Computed values

Calculations on Ca$_2$CuSnN (space group No. 123) with MACE-MPA-0 (machine-learned potential) yield a volume of 20.5 Å³/atom.
With DFT-LDA, we obtain for TiSi$_4$C$_5$ (space group No. 44) a volume of 10.7 Å³/atom.
With r2SCAN meta-GGA, we obtain for CaCu$_2$Se$_2$ (space group No. 12) a volume of 19.5 Å³/atom.
With HSE06 hybrid DFT, we obtain for Mn$_2$Ge$_2$STe$_3$ (space group No. 160) (remark: not the ground state) a volume of 24.3 Å³/atom.
Calculations on MnAl (space group No. 123) (under 15 GPa pressure) with r2SCAN meta-GGA (remark: doubtful: the cell isn't fully relaxed) yield a volume of 11.8 Å³/atom.
Calculations on ZrAg$_3$ (space group No. 194) with optB86b-vdW yield a volume of 18.4 Å³/atom.
Experimentally, KCuSe (P63/mmc) has a volume of 24.06 Å³/atom (diffraction). Calculations on KCuSe (space group P63/mmc) with HSE06 hybrid DFT yield a volume of 24.7 Å³/atom.
When NiO (Fm-3m) is measured, the volume is 9.08 Å³/atom (diffraction). Calculations on NiO (space group No. 131) with PET-OMAD-S (machine-learned potential) yield a volume of 9.5 Å³/atom.
Calculations on Sr$_3$GeO$_5$ (space group No. 215) (under 10 GPa pressure) with DFT (PBEsol) yield a volume of 15.0 Å³/atom.
With Stillinger-Weber (force field), we obtain for CdZn$_4$Se$_4$Te (space group No. 44) (under 2 GPa pressure) a volume of 24.1 Å³/atom.
With DFT (PBEsol), we obtain for RbKS5 (space group Cm) (at 3 GPa) a volume of 24.2 Å³/atom.
With DFT (PBEsol), we obtain for TlHSnF6 (space group P1) (remark: doubtful) a volume of 16.9 Å³/atom.
Calculations on RbO$_2$Cl (space group No. 63) (+0.5% isotropic strain within the (001) plane) with DFT-LDA yield a volume of 18.3 Å³/atom.
With N12, we obtain for Au2Al (space group P21/m) a volume of 16.8 Å³/atom.
Calculations on Sr$_2$STe (space group No. 166) with r2SCAN meta-GGA yield a volume of 32.4 Å³/atom.
With rVV10, we obtain for K$_3$Ga$_3$SeS$_2$Te$_3$ (space group No. 1) a volume of 29.0 Å³/atom.
With PET-OMAD-S (machine-learned potential), we obtain for Zr$_6$Ge$_2$Al (space group No. 189) a volume of 20.1 Å³/atom.
In the lab, HfPd3 (P63/mmc) shows a volume of 15.57 Å³/atom (diffraction). Calculations on HfPd3 (space group Pm-3m) with optPBE-vdW yield a volume of 16.2 Å³/atom.
In experiments on VRu (Pm-3m), the volume is 13.37 Å³/atom (diffraction). Calculations on B2 VRu (space group No. 221) with BLYP yield a volume of 14.1 Å³/atom.
Calculations on CoPt5Fe2 (space group I4/mmm) with HSEsol yield a volume of 14.0 Å³/atom.
With DFT-LDA, we obtain for Cd2HgZnSe3S (space group Pmm2) (-1.2% biaxial strain in the (001) plane) a volume of 24.9 Å³/atom.
With HSE06 hybrid DFT, we obtain for AuCuIn$_2$Te$_4$ (space group No. 82) a volume of 31.9 Å³/atom.
With DFT (PBEsol), we obtain for ZrPd$_6$Sb (space group No. 123) a volume of 15.8 Å³/atom.
Calculations on NaSnBr3 (space group Cmc21) with DFT-LDA yield a volume of 29.5 Å³/atom.
With HSE06+D3(BJ), we obtain for 2H-NbS$_2$ (+3% [11$\bar{2}$0] uniaxial strain) a volume of 18.0 Å³/atom.
With DFT (PBEsol), we obtain for Ru2TiMoSi4 (space group Pm) a volume of 13.5 Å³/atom.
Calculations on MnIr$_5$ (space group No. 65) with DFT (PBEsol) yield a volume of 13.6 Å³/atom.
With DFT (PBEsol), we obtain for BaAg$_3$Si (space group No. 160) a volume of 23.0 Å³/atom.
Calculations on MoAl2 (space group Cmcm) with DFT (PBEsol) yield a volume of 14.9 Å³/atom.
Calculations on Hg$_5$Se$_2$Te$_3$ (space group No. 160) (+0.75% [1$\bar{1}$00] uniaxial strain) with DFT (PBEsol) yield a volume of 32.2 Å³/atom.
In experiments on LaPO4 (P21/c), the volume is 12.66 Å³/atom (diffraction). With vdW-DF-cx, we obtain for LaPO4 (space group I41/a) a volume of 12.3 Å³/atom.
With HSE06 hybrid DFT, we obtain for Ti$_2$Pt$_2$Ag$_2$InAl (space group No. 115) a volume of 16.3 Å³/atom.